[DFT-PBEsol] Sc₅In₄Tl (P4/mmm, tetragonal): atomic volume = 21.7 Å³/atom
[DFT-PBEsol] BaAgBr6 (C2/m): N(E) within ~0.2 eV of E_F = 0.360 states/eV per atom
[rMGGAC] NbO (Pm3̄m, cubic): calculated E_gap = 0.00 eV [experiment: band gap = 0 eV (NaCl type, a metal, no gap)]
[DFT-HSE06] MgSiAsP (C2, monoclinic), I212121 ordering: calculated E_gap = 1.90 eV
[r²SCAN+D3(BJ)] ZrSe₂ (R3̄m, rhombohedral), lattice fixed to that of SnSe₂: B_0 = 30 GPa
[MACE-MPA-0 (machine-learned potential)] HfGeO₄ (Cmmm, orthorhombic): formation energy per atom = -2.68 eV/atom
[r²SCAN0] CSe₂ (P4₂/mnm, tetragonal), P = 2 GPa: calculated E_gap = 3.31 eV
[PBEsol+SOC] Ga3Al3P4Sb2 (P3m1): polycrystalline shear modulus in the Voigt-Reuss-Hill approximation = 37.44 GPa, modulus of elasticity (Hill average) = 95.05 GPa, C11 = 121.7 GPa, C12 = 44.99 GPa, C13 = 35.66 GPa, C33 = 143.0 GPa
[DFT-r2SCAN] Li₉Mg₂CoO₃ (P3̄m1, trigonal) (remark: doubtful: the run may have ended in a false, metastable or unconverged electronic or spin state): formation energy per atom = -0.72 eV/atom
[DFT-PBEsol] BaCo₂H₆ (P6/mmm, hexagonal): atomic volume = 9.6 Å³/atom
[SevenNet-0 (machine-learned potential)] SnSe (P63/mmc): atomic volume = 28.1 Å³/atom [experiment: SnSe (Fm-3m): volume = 27.27 Å³/atom (diffraction)]
[MACE-MPA-0 (machine-learned potential)] Mg₆SSeTe₄ (P3m1, trigonal): atomic volume = 31.2 Å³/atom
[DFT-PBEsol] Zr3Pt2Si4 (C2/m), +1.5% biaxial strain in the (010) plane: atomic volume = 16.7 Å³/atom
[DFT (LDA)] C48H26N20 (P-1), at 1.5 GPa (remark: doubtful: the gap is so narrow that the bands may be crossed or inverted): calculated minimum vertical band gap = 0.153 eV
[DFT-PBEsol] VMo2 (P21/m): N(E) within ~0.2 eV of E_F = 0.609 states/eV per atom
[DFT-HSE06] β-TeO₃: m_e* = 0.53 mₑ
[vdW-DF-C09] Ti₅CrMn₆ (Immm, orthorhombic): atomic volume = 12.4 Å³/atom
[DFT (LDA)] CH₄ (I4̄3m, cubic), P = 1 GPa: m_e* = 0.63 mₑ
[DFT (LDA)] Co₂Ag₂Ir₃ (Cm, monoclinic): net magnetization = 0.48 Bohr magnetons per atom
[DFT-HSE06] Pd₃Ge (Fm3̄m, cubic): calculated E_gap = 0.00 eV
[DFT-PBEsol] CrMnAl (I4mm, tetragonal): atomic volume = 11.7 Å³/atom
[GAM] MgHgGe₂As₄ (I4̄, tetragonal): polycrystalline shear modulus in the Voigt-Reuss-Hill approximation = 26.23 GPa, modulus of elasticity (Hill average) = 65.60 GPa, C11 = 70.34 GPa, C12 = 30.89 GPa, C13 = 32.17 GPa, C33 = 63.59 GPa
[AM05] rock-salt NbC (Fm-3m): atomic volume = 11.0 Å³/atom [experiment: volume = 11.16 Å³/atom (diffraction)]
[DFT-PBEsol] Pd₇AuIn₄ (P6̄m2, hexagonal): N(E) within ~0.4 eV of E_F = 0.358 states/eV per atom